DFT results

- triclinic Na2CdZn3AlGaO8 [P1]: r²SCAN bulk modulus 113 GPa
- rhombohedral YZnNS [R-3m]: r2SCAN+D3(BJ) lattice constant a 3.680 Å, lattice constant c 35.62 Å, density 4.779 g/cm³, mean distance to the nearest neighbour 2.333 Å
- trigonal SrMg2SbBi [P3m1]: MS-B86bl calculated band gap 1.04 eV
- monoclinic Cu4Hg2SiGeS8 [Pm]: PBEsol+U hole mass (harmonic mean over directions) 0.390 m_e
- BaZrTe3 [Cmmm]: GGA-PBEsol density of states within about 0.2 eV of the Fermi level 0.190 states/eV per atom
- trigonal WNbAl10 [P312]: PET-OMat-S (machine-learned potential) energy of formation -0.19 eV per atom
- hexagonal MoN (molybdenum mononitride) [P6_3/mmc], +2.4% (11-20) biaxial strain, out-of-plane dimension fixed: SevenNet-0 (machine-learned potential) (remark: without LO-TO splitting) top optical phonon 454 cm⁻¹
- orthorhombic BaAl2Se2Te2 [Cccm], uniaxially strained by -2% along [100]: PET-OMAD-S (machine-learned potential) volume 31.2 Å³ per atom
- cubic Ca3GaO [Pm-3m], under biaxial strain of +0.8% in the (001) plane: LDA (remark: doubtful: the k-mesh, or the interpolation on it, may be too coarse; without LO-TO splitting) top optical phonon 353 cm⁻¹
- PtCu4 [I4/m]: optB86b-vdW density of states within about 0.4 eV of the Fermi level 0.359 states/eV per atom
- 2H-tin disulfide, shear strain of +3% between the [11-20] and [1-100] directions: mTASK calculated smallest direct gap 2.848 eV [experiment: unstrained SnS2 (P-3m1): smallest direct gap = 2.88 eV (optical measurement)]
- P-Ti3AlC: rSCAN density of states within about 0.4 eV of the Fermi level 0.639 states/eV per atom
- cubic Kr (krypton) [Pm-3n]: HSE06+D3 calculated band gap 8.45 eV [experiment: Kr (solid, Fm-3m): band gap = 11.61 eV]
- orthorhombic CdBe2S2Se [Imm2], uniaxially strained by -0.8% along [100]: r²SCAN lattice constant a 3.620 Å, lattice constant b 11.31 Å, lattice constant c 5.341 Å, density 4.154 g/cm³, mean distance to the nearest neighbour 2.202 Å, shortest distance from Se to its first shell of neighbours 2.240 Å
- orthorhombic CoNi3Si8 [Cmmm]: r²SCAN volume 12.8 Å³ per atom
- YSc2In2N5 [Cm], +4.5% biaxial strain in the (001) plane: DD-PBE0 calculated band gap 2.14 eV